Computed values

NbZnI4 [C2/m, no. 12], in the unit cell of NbCdI4; rVV10 (remark: without LO-TO splitting); highest phonon wavenumber at q = 0 (without LO–TO splitting): 196 1/cm
TiNi5Al4 [P4/mmm, no. 123]; DFT (PBEsol) (remark: without LO-TO splitting); highest phonon wavenumber at q = 0 (without LO–TO splitting): 364 1/cm
Zn2CdHgS3Se [Amm2, no. 38], under biaxial strain of +2.25% in the (100) plane, other dimensions fixed; DFT (r2SCAN) (remark: without LO-TO splitting); highest phonon wavenumber at q = 0 (without LO–TO splitting): 280 1/cm
Cs2ScAlTe4 [C2, no. 5]; SOGGA11 (remark: doubtful: it relaxed to a cell whose proportions differ from the given one's by over 8%; without LO-TO splitting); highest phonon wavenumber at q = 0 (without LO–TO splitting): 330 1/cm
Sr2SiO4 (strontium orthosilicate) [P2_1/m, no. 11]; revPBE0 (remark: without LO-TO splitting); highest phonon wavenumber at q = 0 (without LO–TO splitting): 912 1/cm
SnGe5C2 [R3m, no. 160], -1.5% (0001) biaxial strain; DFT (PBEsol) (remark: without LO-TO splitting); highest phonon wavenumber at q = 0 (without LO–TO splitting): 870 1/cm
Zn2SeS [R3m, no. 160]; MACE-MPA-0 (machine-learned potential) (remark: without LO-TO splitting); highest phonon wavenumber at q = 0 (without LO–TO splitting): 230 1/cm
PdPbF6 [R-3, no. 148], +2% (0001) biaxial strain; DFT (PBEsol) (remark: without LO-TO splitting); highest phonon wavenumber at q = 0 (without LO–TO splitting): 541 1/cm
chalcopyrite cadmium germanium phosphide [I-42d, no. 122], under biaxial strain of +1% in the (001) plane, other dimensions fixed; DFT (r2SCAN) (remark: without LO-TO splitting); highest phonon wavenumber at q = 0 (without LO–TO splitting): 372 1/cm
YAl3N4 [I-42m], on the lattice of YGa3N4; DFT (PBEsol) (remark: without LO-TO splitting); highest phonon wavenumber at q = 0 (without LO–TO splitting): 618 1/cm
TaRhAgCu [F-43m, no. 216]; HISS (remark: without LO-TO splitting); highest phonon wavenumber at q = 0 (without LO–TO splitting): 191 1/cm
Rh3In4 [R-3m, no. 166]; DFT (PBEsol) (remark: without LO-TO splitting); highest phonon wavenumber at q = 0 (without LO–TO splitting): 195 1/cm
BaTiO3 [Amm2]; DFT (PBEsol) (remark: without LO-TO splitting); highest phonon wavenumber at q = 0 (without LO–TO splitting): 518 1/cm [measured: highest zone-centre phonon = 532 cm⁻¹ (Raman scattering)]
CrIr [Pmma, no. 51]; DFT (r2SCAN) (remark: without LO-TO splitting); highest phonon wavenumber at q = 0 (without LO–TO splitting): 275 1/cm
Mg2HgZn2Se5 [R3m, no. 160], +3% strain along [11-20], no Poisson relaxation; PET-OMat-S+D3(BJ) (machine-learned potential) (remark: without LO-TO splitting); highest phonon wavenumber at q = 0 (without LO–TO splitting): 316 1/cm
GeSiC [P3m1, no. 156], -3% strain along [0001], no Poisson relaxation; DFT (PBEsol) (remark: without LO-TO splitting); highest phonon wavenumber at q = 0 (without LO–TO splitting): 769 1/cm
Ag4Hg [Immm, no. 71]; DFT (r2SCAN) (remark: without LO-TO splitting); highest phonon wavenumber at q = 0 (without LO–TO splitting): 144 1/cm
Sc3Se2SF3 [R32]; DFT (PBEsol) (remark: without LO-TO splitting); highest phonon wavenumber at q = 0 (without LO–TO splitting): 384 1/cm
Rb3Tl2InO6 [C2/m, no. 12]; DFT (PBEsol) (remark: without LO-TO splitting); highest phonon wavenumber at q = 0 (without LO–TO splitting): 436 1/cm
Al7NP6 [I-4m2, no. 119]; DFT (r2SCAN) (remark: without LO-TO splitting); highest phonon wavenumber at q = 0 (without LO–TO splitting): 543 1/cm
ZrGeO4 [I41/a], -1.6% biaxial strain in the (100) plane; DFT (PBEsol) (remark: without LO-TO splitting); highest phonon wavenumber at q = 0 (without LO–TO splitting): 783 1/cm [measured: unstrained ZrGeO4 (I41/a): highest zone-centre phonon = 802 cm⁻¹ (powder, Raman spectroscopy)]
TlScF6 [R-3, no. 148], at 5 GPa; HISS (remark: without LO-TO splitting); highest phonon wavenumber at q = 0 (without LO–TO splitting): 612 1/cm
Sr2PtCu [R3m, no. 160], in the unit cell of Sr2NiCu; hybrid DFT (HSE06) (remark: without LO-TO splitting); highest phonon wavenumber at q = 0 (without LO–TO splitting): 227 1/cm
CaScCu2Pb2 [P-3m1]; HISS (remark: without LO-TO splitting); highest phonon wavenumber at q = 0 (without LO–TO splitting): 212 1/cm
ZrNi2Si2 [I4/mmm, no. 139], +2.4% (001) biaxial strain; hybrid DFT (HSE06) (remark: without LO-TO splitting); highest phonon wavenumber at q = 0 (without LO–TO splitting): 476 1/cm
ScAl3N4 [Amm2, no. 38]; DFT (PBEsol) (remark: without LO-TO splitting); highest phonon wavenumber at q = 0 (without LO–TO splitting): 719 1/cm
CdAlSbSe [R3m, no. 160], -1% (0001) biaxial strain; DFT (r2SCAN) (remark: without LO-TO splitting); highest phonon wavenumber at q = 0 (without LO–TO splitting): 344 1/cm
Ga5PN2Sb2 [R3m]; PET-OMAD-S (machine-learned potential) (remark: without LO-TO splitting); highest phonon wavenumber at q = 0 (without LO–TO splitting): 584 1/cm
In2GaTe3 [P-3m1, no. 164]; vdW-DF2 (remark: without LO-TO splitting); highest phonon wavenumber at q = 0 (without LO–TO splitting): 108 1/cm
CdZnSSe [P3m1]; hybrid DFT (HSE06) (remark: without LO-TO splitting); highest phonon wavenumber at q = 0 (without LO–TO splitting): 327 1/cm
L10 VIr; hybrid DFT (HSE06) (remark: without LO-TO splitting); highest phonon wavenumber at q = 0 (without LO–TO splitting): 258 1/cm
Zr2Sn2PtS10 [P-3m1]; HSE06+D3(BJ) (remark: without LO-TO splitting); highest phonon wavenumber at q = 0 (without LO–TO splitting): 384 1/cm